{"formula": "RbYS2", "sg": "P6_3/mmc, hexagonal", "xc": "WC", "theoretical band gap [eV]": 2.28, "experimental value": "RbYS2 (R-3m): optical gap = 4.04 eV (at room temperature, from photoluminescence excitation spectra, on an Eu-doped single crystal)"}
{"formula": "AsSeCl", "sg": "P3m1", "case": "at 4 GPa", "xc": "SG4", "theoretical band gap [eV]": 0.93}
{"formula": "Y2AlGaO4S2", "sg": "I4mm, tetragonal", "xc": "RS-DDH", "theoretical band gap [eV]": 4.32}
{"formula": "Sc2GeC", "sg": "P6_3/mmc, hexagonal", "xc": "GGA-PBEsol", "theoretical band gap [eV]": 0.00}
{"formula": "ScNbO4", "sg": "F-43m", "xc": "HSE06", "theoretical band gap [eV]": 6.14, "experimental value": "ScNbO4 (P2/c): optical gap = 4.8 eV (from a fit with excitons, not a Tauc plot, at room temperature, by diffuse reflectance, on a powder)"}
{"formula": "LiVF6", "sg": "C2/m, monoclinic", "case": "+2.4% uniaxial strain along [001], other dimensions held", "xc": "r²SCAN", "theoretical band gap [eV]": 3.44}
{"formula": "GeSi3", "sg": "I-42d, tetragonal", "case": "-1.5% uniaxial strain along [100]", "xc": "HSE06", "theoretical band gap [eV]": 0.88}
{"formula": "RbBrF2", "sg": "R-3m, rhombohedral", "case": "-2.25% biaxial strain in the (0001) plane", "xc": "HISS", "theoretical band gap [eV]": 5.41}
{"formula": "Ga4GeAs2Se", "sg": "I-42m", "xc": "GW (G0W0@HSE06)", "theoretical band gap [eV]": 1.64}
{"formula": "HgZn2CdSSe3", "sg": "Cm, monoclinic", "case": "-0.75% biaxial strain in the (001) plane", "xc": "HSE06", "theoretical band gap [eV]": 1.30}
{"formula": "hexagonal InGaO3", "sg": "P63/mmc", "case": "-2.25% uniaxial strain along [11-20], other dimensions held", "xc": "GGA-PBEsol", "theoretical band gap [eV]": 1.67, "experimental value": "unstrained InGaO3 (β-Ga2O3 type, C2/m): band gap = 3.3 eV (approximate)"}
{"formula": "Ru5PdSi4", "sg": "P4/mmm, tetragonal", "xc": "HSE06", "theoretical band gap [eV]": 0.00}
{"formula": "NaRhSe2", "sg": "R-3m, rhombohedral", "xc": "GGA-PBEsol", "theoretical band gap [eV]": 0.50}
{"formula": "SrNiAuZn", "sg": "R3m, rhombohedral", "xc": "r2SCAN+rVV10", "theoretical band gap [eV]": 0.00}
{"formula": "Mg2SiGeSb4", "sg": "I-4, tetragonal", "xc": "HSE06", "theoretical band gap [eV]": 1.09}
{"formula": "LaPd5P", "sg": "P4/mmm, tetragonal", "xc": "HISS+SOC", "theoretical band gap [eV]": 0.00}
{"formula": "B7NAs6", "sg": "R3, rhombohedral", "xc": "evGW0@PBEsol", "theoretical band gap [eV]": 2.15}
{"formula": "LaIrCuZn", "sg": "R3m, rhombohedral", "case": "on the lattice of SrIrCuZn", "xc": "GGA-PBEsol", "theoretical band gap [eV]": 0.00}
{"formula": "La2GeMoO8", "sg": "I-4", "xc": "HSE06", "theoretical band gap [eV]": 4.06}
{"formula": "CdMn2SnO6", "sg": "R3, rhombohedral", "xc": "N12-SX", "theoretical band gap [eV]": 1.94}
{"formula": "Ni2Al3", "sg": "P6_3/mmc, hexagonal", "xc": "HSEsol", "theoretical band gap [eV]": 0.00}
{"formula": "NaLaIn2Cl6", "sg": "R3, rhombohedral", "xc": "DD-PBE0", "theoretical band gap [eV]": 5.66}
{"formula": "wurtzite boron phosphide", "sg": "P6_3mc, hexagonal", "case": "-2% biaxial strain in the (0001) plane", "xc": "LDA", "theoretical band gap [eV]": 0.48, "experimental value": "unstrained BP (F-43m): band gap = 2.0 eV (298 K)"}
{"formula": "BaCu2Sb2", "sg": "P4/nmm", "xc": "AM05", "theoretical band gap [eV]": 0.00}